{"formula": "Al2Ti", "sg": "Cmmm", "case": "biaxial ε∥ = -2%, (100) plane", "xc": "DFT-HSE06", "V/N [Å^3/atom]": 15, "observed": "unstrained Al2Ti (Cmmm): volume 16.09 Å³/atom (diffraction)"}
{"formula": "ScYS3", "sg": "C2/m", "xc": "HSE06+D3(BJ)", "V/N [Å^3/atom]": 22}
{"formula": "La4S2TeSeH4", "sg": "C2/m", "xc": "mBEEF", "V/N [Å^3/atom]": 20}
{"formula": "InLaGe", "sg": "P3m1", "xc": "DFT-r2SCAN", "V/N [Å^3/atom]": 27}